Ge3S5Se in P3m1 (on the lattice of Sn3S5Se) was studied in PBE+D3(BJ), where its C33 equals 4.30 GPa, its C44 equals 9.46 GPa and its VRH Poisson's ratio equals 0.145.
GaAlP₂ in P3m1 (on the lattice of GaAlAs2) was studied in DFT (PBE), where its C33 equals 115.1 GPa, its C44 equals 36.89 GPa, its VRH Poisson's ratio equals 0.130, its v_L (polycrystal) equals 5.998 km s⁻¹, its transverse acoustic velocity v_T in polycrystalline form equals 3.911 km s⁻¹ and its elastic Debye temperature θ_D equals 444.8 K.
K₄SnP₂ in R3̄m was studied in DFT (PBEsol), where its C33 equals 20.66 GPa, its C44 equals 6.20 GPa, its VRH Poisson's ratio equals 0.291, its v_L (polycrystal) equals 3.387 km s⁻¹, its transverse acoustic velocity v_T in polycrystalline form equals 1.837 km s⁻¹ and its elastic Debye temperature θ_D equals 185.7 K.
Within DFT (PBEsol), CdZnSe₂ in P4̄m2 is found to have a C33 of 78.18 GPa, a C44 of 28.76 GPa, a VRH Poisson's ratio of 0.342, a v_L (polycrystal) of 3.945 km s⁻¹, a transverse acoustic velocity v_T in polycrystalline form of 1.933 km s⁻¹ and an elastic Debye temperature θ_D of 220.5 K.
Within PBE+D3(BJ), wurtzite InP in P63mc is found to have a C33 of 127.7 GPa, a C44 of 25.52 GPa, a VRH Poisson's ratio of 0.292, an empirical-model Hv of 4.681 GPa, a v_L (polycrystal) of 4.727 km s⁻¹ and a transverse acoustic velocity v_T in polycrystalline form of 2.563 km s⁻¹. In experiments on InP (F-43m), the Poisson's ratio is 0.36 and the nanoindentation hardness is 5.1 GPa. In experiments on InP (zincblende, F-43m), the longitudinal speed of sound is 5.13 km/s (300 K) and the transverse speed of sound is 3.1 km/s (300 K).
HgZnS₂ in R3m was studied in DFT (PBE), where its C33 equals 110.7 GPa, its C44 equals 19.91 GPa, its VRH Poisson's ratio equals 0.335, its v_L (polycrystal) equals 3.855 km s⁻¹, its transverse acoustic velocity v_T in polycrystalline form equals 1.920 km s⁻¹ and its elastic Debye temperature θ_D equals 224.3 K.
Within PBE+D3(BJ), 1T-SnSe2 in P-3m1 is found to have a C33 of 31.86 GPa, a C44 of 11.07 GPa and a VRH Poisson's ratio of 0.259.
Cr₃Ge₂ in P6̄m2 was studied in r2SCAN meta-GGA, where its C33 equals 365.1 GPa, its C44 equals 62.64 GPa, its VRH Poisson's ratio equals 0.328, its v_L (polycrystal) equals 6.316 km s⁻¹, its transverse acoustic velocity v_T in polycrystalline form equals 3.196 km s⁻¹ and its elastic Debye temperature θ_D equals 445.9 K.
Ga₂Te₅ in I4/m was studied in DFT (PBEsol), where its C33 equals 65.97 GPa, its C44 equals 17.79 GPa, its VRH Poisson's ratio equals 0.160, its v_L (polycrystal) equals 2.835 km s⁻¹, its transverse acoustic velocity v_T in polycrystalline form equals 1.803 km s⁻¹ and its elastic Debye temperature θ_D equals 189.6 K.
GaAl₂As₂Bi in P3m1 was studied in r2SCAN meta-GGA, where its C33 equals 128.3 GPa, its C44 equals 31.32 GPa, its VRH Poisson's ratio equals 0.255, its v_L (polycrystal) equals 4.559 km s⁻¹, its transverse acoustic velocity v_T in polycrystalline form equals 2.615 km s⁻¹ and its elastic Debye temperature θ_D equals 292.9 K.
Within DFT-LDA, rutile HfO2 in P42/mnm is found to have a C33 of 508.9 GPa, a C44 of 108.4 GPa and a VRH Poisson's ratio of 0.307. In the lab, HfO2 (phase not stated) shows a Poisson's ratio of 0.2.
2H-WTe₂ was studied in r²SCAN+rVV10, where its C33 equals 44.38 GPa, its C44 equals 19.09 GPa and its VRH Poisson's ratio equals 0.182.
Within DFT (PBE), Sc₃AlN₄ in R3̄m is found to have a C33 of 452.6 GPa, a C44 of 136.2 GPa, a VRH Poisson's ratio of 0.216, a v_L (polycrystal) of 9.761 km s⁻¹, a transverse acoustic velocity v_T in polycrystalline form of 5.872 km s⁻¹ and an elastic Debye temperature θ_D of 876.6 K.
Within vdW-DF-cx, Mg₂PBr in R3m is found to have a C33 of 34.23 GPa, a C44 of 6.40 GPa and a VRH Poisson's ratio of 0.348.
GeSi7 in I-42m was studied in DFT-LDA, where its C33 equals 150.0 GPa, its C44 equals 73.09 GPa, its VRH Poisson's ratio equals 0.225, its empirical-model Hv equals 9.114 GPa, its v_L (polycrystal) equals 7.856 km s⁻¹ and its transverse acoustic velocity v_T in polycrystalline form equals 4.679 km s⁻¹.
Within revPBE, PtAl2 in P4/mmm is found to have a C33 of 165.7 GPa and a C44 of 54.35 GPa.